Simulation summary

Compound; Space group; Case; expt.; Method; Remark; Result
RhBr₃ (rhodium(III) bromide); C2/m, no. 12; at 1 gigapascals; -; PET-MAD-S 1.6+D3(BJ) (machine-learned potential); -; lowest zone-center optical phonon frequency (negative if imaginary) 74.82 cm⁻¹
L12 VCo₃; -; -; -; SevenNet-0 (machine-learned potential); without LO-TO splitting; highest-frequency Γ mode without LO–TO splitting 240 cm⁻¹
ZnGa₂S₄ (zinc thiogallate); P4̄2m, no. 111; -; -; MACE-MPA-0 (machine-learned potential); -; mean atomic volume 22 Å^3/atom
orthorhombic OsB2; Pmmn; at 1.5 GPa; OsB2 (Pmmn) at ambient pressure: electron–phonon coupling constant = 0.5 (by McMillan's formula, inverted McMillan formula); r2SCAN; -; "λ 0.482; electronic mean free path ℓ at 300 K 6.924 nm"
CsHI2; C2/c; -; -; LDA; -; "hole effective mass (harmonic mean over directions) 0.717 m_e; Voigt–Reuss–Hill shear modulus 3.46 GPa; E_Hill 9.34 GPa; ν_VRH 0.351; longitudinal sound velocity vl (polycrystalline) 1.958 km/s"
beta-tin nitride; P6₃/m, no. 176; -; -; r2SCAN; -; mean atomic volume 17 Å^3/atom
LuSbO₄; Cmmm, no. 65; -; -; Hartree-Fock; -; theoretical energy gap 11.9 eV
half-Heusler YNiBi; -; -; -; PBEsol; -; "lowest zone-center optical phonon frequency (negative if imaginary) 152.6 cm⁻¹; κl,avg (300 K) 8.492 W m-1 K-1; mean κ_lat of the monoisotopic crystal at T = 300 K 8.583 W m-1 K-1"
RuNi2Ag; R-3m; on the lattice of CoNi2Ag; -; r2SCAN-L; -; theoretical energy gap 0.0 eV
Ag₃PSe₄; P4̄3m, no. 215; -; -; AM05; -; "ν_VRH 0.413; longitudinal sound velocity vl (polycrystalline) 3.436 km/s; transverse elastic wave velocity in the polycrystal 1.320 km/s; ΘD (elastic) 151.9 K"
Ti2W3; R-3m; +3% biaxial strain in the (0001) plane; -; LDA; -; lowest zone-center optical phonon frequency (negative if imaginary) 141.6 cm⁻¹
ScIn₃AlN₅; R3m, no. 160; +2% strain applied along the [11̄00] axis; -; SevenNet-l3i5 (machine-learned potential); without LO-TO splitting; highest-frequency Γ mode without LO–TO splitting 701 cm⁻¹
zircon-type yttrium orthovanadate; -; -; bulk modulus = 138 GPa; r2SCAN; -; bulk modulus B0 141 GPa
ZrOHI; R3̄m, no. 166; -; -; MACE-MPA-0+D3(BJ) (machine-learned potential); -; mean atomic volume 16 Å^3/atom
SrNiSi; P4/nmm, no. 129; -; -; BEEF-vdW; -; mean atomic volume 24 Å^3/atom
Zn₃Al; R3̄m, no. 166; -; -; PBEsol; -; bulk modulus B0 84 GPa
LaBrI₂; Cmcm, no. 63; (010) biaxial strain, ε = +3%; -; HSE06+D3; without LO-TO splitting; highest-frequency Γ mode without LO–TO splitting 157 cm⁻¹
Pb2Mg2S3Se; R-3m; -; -; PET-OMAD-S (machine-learned potential); -; "elastic modulus C44 45.96 GPa; ν_VRH 0.266; longitudinal sound velocity vl (polycrystalline) 4.238 km/s; transverse elastic wave velocity in the polycrystal 2.393 km/s; ΘD (elastic) 282.9 K"
Mg₂SiGeO₆; R3, no. 146; -; -; LDA; -; average electron effective mass 0.42 m_e
RbBrF₂; P6₃/mmc, no. 194; shear strain of +2.25% between the [0001] and [11̄00] directions; -; vdW-DF3-opt2; -; "elastic strain energy -0.089 meV/atom; shear stress component -0.048 GPa"
Pt₅PdGe₂Si; Amm2, no. 38; -; -; HSE06; -; theoretical energy gap 0.0 eV
In2GaPSb2; P3m1; -; -; PET-OMat-S (machine-learned potential); -; "Voigt–Reuss–Hill shear modulus 23.04 GPa; E_Hill 58.83 GPa; elastic modulus C11 78.61 GPa; elastic modulus C12 28.19 GPa; elastic modulus C13 23.27 GPa; elastic modulus C33 88.71 GPa"
ZrPtS₂Te₂; P3m1, no. 156; -; -; r2SCAN+rVV10; -; lowest zone-center optical phonon frequency (negative if imaginary) 21.37 cm⁻¹
Al₃GaN₃P; Cm, no. 8; -; -; PET-MAD-S 1.6 (machine-learned potential); -; bulk modulus B0 158 GPa
BaCuPF; P4/nmm, no. 129; -; -; r2SCAN+rVV10; -; density of states within about 0.2 eV of the Fermi energy 0.333 states/eV per atom
Ba₂AlO₃Br; P4/nmm, no. 129; -; -; r2SCAN; -; average electron effective mass 0.70 m_e
Ti₃ReNi₂; P4/mmm, no. 123; +3% strain applied along the [100] axis; -; PBEsol; -; mean atomic volume 14 Å^3/atom
Cs₂BaSrBi₂; P4̄m2, no. 115; -; -; PBE0+SOC; -; "ω_max(Γ) of the simulation cell 121.7 cm⁻¹; formation energy referenced to the P4/nmm phases of CsSrBi and CsBaBi 6.190 meV/atom"
Zn₂STe; R3m, no. 160; -; -; HSE06; -; "lattice constant a 4.098 Å; c 40.16 Å; crystallographic density Dx 4.955 g/cm^3; mean nearest-neighbour (NN) spacing 2.449 Å; shortest center-to-vertex distance in the S coordination polyhedron 2.338 Å; d_max from S to its first coordination shell 2.457 Å"
ScTiCu4In2; P4/mmm; -; -; PET-OMat-S (machine-learned potential); -; "Voigt–Reuss–Hill shear modulus 45.50 GPa; E_Hill 119.0 GPa; elastic modulus C11 184.6 GPa; elastic modulus C12 35.54 GPa; elastic modulus C13 88.61 GPa; elastic modulus C33 134.9 GPa"
Cu₄SnP₁₀; R3m, no. 160; -; -; PET-OMat-S (machine-learned potential); -; mean atomic volume 18 Å^3/atom
indium antimonide-I; -; (001) biaxial strain, ε = +1%; unstrained InSb (F-43m): volume = 33.98 Å³/atom (diffraction); PBEsol; -; mean atomic volume 35 Å^3/atom